Computed values

Calculations on Sn3SiO8 (space group P2/m) with MACE-MPA-0 (machine-learned potential) yield a volume per atom of 11.4 A^3/atom. With MACE-MPA-0 (machine-learned potential), we obtain for Fe3Co2Pd (space group Cmmm) (remark: doubtful: it relaxed to a cell whose proportions differ from the given one's by over 8%) a volume per atom of 12.5 A^3/atom. Calculations on half-Heusler HfPtGe (space group F-43m) with PET-MAD-S 1.6 (machine-learned potential) yield a volume per atom of 19.1 A^3/atom. With MACE-MPA-0 (machine-learned potential), we obtain for ScNbGa2Sb2 (space group Pm) a volume per atom of 20.0 A^3/atom. With r2SCAN, we obtain for LaZn3O4 (space group P-43m) a volume per atom of 14.4 A^3/atom. Experiment gives NbB (Cmcm) a volume of 11.39 Å³/atom (diffraction). Calculations on CrB-type NbB with PBE yield a volume per atom of 11.5 A^3/atom. Calculations on WCrO6 (space group Amm2) with WC (remark: doubtful) yield a volume per atom of 13.4 A^3/atom. Experiment gives WO3 (P4/ncc) a volume of 13.74 Å³/atom (diffraction). With PBEsol, we obtain for α-WO3 (space group P4/ncc) a volume per atom of 13.6 A^3/atom. Calculations on Sn3SiGe4 (space group P-43m) with PET-MAD-S 1.6 (machine-learned potential) yield a volume per atom of 26.9 A^3/atom. Measurements on Ti2Pd3 (Cmcm) find a volume of 15.33 Å³/atom (diffraction). Calculations on Ti2Pd3 (space group Cmcm) with CHGNet 0.3.0 (machine-learned potential) yield a volume per atom of 15.5 A^3/atom. With SevenNet-0 (machine-learned potential), we obtain for AuCu3-type LaTl3 a volume per atom of 29.4 A^3/atom. With r2SCAN, we obtain for SnSeS (space group Imma) a volume per atom of 25.4 A^3/atom. In the lab, TiGe2 (Fddd) shows a volume of 15.97 Å³/atom (diffraction). Calculations on C54 TiGe2 (space group Fddd) with PBEsol yield a volume per atom of 15.6 A^3/atom. With PBE, we obtain for SiAl2 (space group P-3m1) a volume per atom of 15.7 A^3/atom. Calculations on In2Ga4PAs5 (space group Pm) with PBE yield a volume per atom of 25.1 A^3/atom. In the lab, Si (Fd-3m) shows a volume of 20.02 Å³/atom (298 K, diffraction). Calculations on diamond cubic Si (space group Fd-3m) with PBE yield a volume per atom of 20.4 A^3/atom. With LDA, we obtain for zinc-blende GaSb (space group F-43m) a volume per atom of 27.8 A^3/atom. Calculations on Li2TiGeO5 (space group P4/nmm) with PBE+U yield a volume per atom of 11.2 A^3/atom. Measurements on NiS (R3m) find a volume of 14.02 Å³/atom (diffraction). Calculations on NiS (space group Fm-3m) with PBEsol yield a volume per atom of 12.6 A^3/atom. Calculations on InGaPAs (space group R3m) with LDA yield a volume per atom of 23.5 A^3/atom. Calculations on ZrTiSi2 (space group Pmc21) with PET-MAD-S 1.6 (machine-learned potential) yield a volume per atom of 16.4 A^3/atom. With LDA, we obtain for Ca3CdF8 (space group Pm-3m) a volume per atom of 12.5 A^3/atom. With PBEsol, we obtain for LuNiP (space group F-43m) a volume per atom of 16.2 A^3/atom. With PBE, we obtain for In2AlPAs2 (space group P3m1) a volume per atom of 26.3 A^3/atom.